According to DFT (LDA), lithium arsenide (Fm-3m, no. 225) has an average volume per atom of 13.6 A^3/atom. As measured, Li3As (P63/mmc) has a volume of 16.27 Å³/atom (diffraction). At the DFT-PBE level, zinc blende germanium carbide (remark: doubtful: it includes the strain energy of another functional's geometry) shows a ΔH_f of 0.38 eV/atom. At the SevenNet-l3i5 (machine-learned potential) level, MgZn3GeO6 (R3m) shows a C11 of 87.98 GPa, a C12 of 225.4 GPa, a C13 of 105.4 GPa, a C33 of 201.2 GPa and a C44 of 39.72 GPa. At the BLYP level, alpha-silicon nitride (shear strain of +4.5% between the [1-100] and [0001] directions) shows a hole eff. mass (directional harmonic avg.) of 1.432 mₑ. At the DFT-PBEsol level, In4Te2SeS (Fmm2) (+2% biaxial strain in the (010) plane) shows a calculated electronic band gap of 0.00 eV. At the DFT-PBE level, Fe4PtNi3 (Cmmm, no. 65) (+2% strain along the [010] axis, no transverse cell relaxation) shows an electronic DOS in a window of about ±0.2 eV centered on the Fermi energy of 0.639 states/eV per atom, a spin polarisation near the Fermi level of -47.41 %, a maximum local spin moment of 2.745 Bohr magnetons, an elastic strain energy of 4.327 meV/atom and an applied uniaxial stress (σ > 0 for tension) of 5.593 GPa. According to DFT (LDA), CaGe2 (P6/mmm) (remark: doubtful: it includes the strain energy of another functional's geometry) has a total energy with respect to the P63mc structure of 109.0 meV/atom. At the DFT-PBEsol level, pyrochlore Lu2Zr2O7 shows a minimum optical phonon frequency ω_min at the Γ point (imaginary modes negative) of 14.13 cm⁻¹, a direction-averaged optical dielectric constant of 4.939, a long-wavelength refractive index n_∞ averaged over polarisation directions of 2.222 and a birefringence (n_e − n_o) of 0.000. According to DFT (LDA), BiMnS3 (C2/m) (+0.75% biaxial strain in the (010) plane) has a net magnetization of 0.00 μB/atom. At the DFT-PBEsol level, ReMoO6 (P4/mmm, no. 123) (biaxial ε_∥ = +1%, (001) plane) shows an electronic DOS in a window of about ±0.2 eV centered on the Fermi energy of 0.155 states/eV per atom. According to MACE-MPA-0+D3(BJ) (machine-learned potential), Sc2MgSnO6 (P-6m2, no. 187) has a B_0 of 150 GPa. At the DFT-PBE level, KPb2PBr2 (P-6m2) (at 2 GPa) shows an average volume per atom of 30.6 A^3/atom. According to HSE06@PBE, Li3Hg2SbO6 (C2/m, no. 12) has a calculated direct gap E_g,dir of 2.366 eV. At the optB86b-vdW level, γ-copper(I) bromide (F-43m, no. 216) (ε_[111] = +1%, uniaxial) (remark: without LO-TO splitting) shows a top zone-centre optical mode of 134 cm⁻¹. When unstrained CuBr (F-43m) is measured, the highest zone-centre phonon is 135 cm⁻¹ (77 K, inelastic neutron scattering). According to DFT (LDA), GeWO5 (Amm2, no. 38) (remark: doubtful) has an electronic DOS in a window of about ±0.4 eV centered on the Fermi energy of 0.108 states/eV per atom. According to DFT-PBEsol, ordered Sc0.5Al0.5N (R-3m, no. 166) has an average volume per atom of 9.8 A^3/atom. According to GLLB-SC, strontium magnesium tungstate (I4/m, no. 87) (biaxial ε_∥ = -1.2%, (001) plane) (remark: doubtful) has a hole eff. mass (directional harmonic avg.) of 2.234 mₑ. According to MACE-MPA-0 (machine-learned potential), RbCuVN2 (P-4m2, no. 115) has a minimum optical phonon frequency ω_min at the Γ point (imaginary modes negative) of 37.31 cm⁻¹. At the DFT-PBEsol level, Ti4CN (I-4m2) (+1% biaxial strain in the (001) plane) shows an average volume per atom of 12.9 A^3/atom. According to DFT-PBEsol, ordered CdSe0.8Te0.2 (I-4m2, no. 119) (remark: without LO-TO splitting) has a top zone-centre optical mode of 191 cm⁻¹. According to revTPSS, rodolicoite (iron phosphate) (remark: not the ground state) has a maximum local spin moment of 4.000 Bohr magnetons. Measurements on FePO4 (Pnma) find an ordered moment of 4.15 μB (for Fe, at 2 K, by neutron diffraction, on a powder). According to MACE-MPA-0 (machine-learned potential), KSrNbTaO6 (F-43m, no. 216) has a ΔH_f of -2.88 eV/atom. According to DFT-PBE, Ru2Co4NiPt (P2/m, no. 10) (biaxial ε_∥ = +1.5%, (010) plane) has an average volume per atom of 12.7 A^3/atom. At the GFN1-xTB (tight binding) level, zinc-blende GaP (F-43m) shows an average volume per atom of 22.5 A^3/atom. Experiment gives it a volume of 20.24 Å³/atom (diffraction).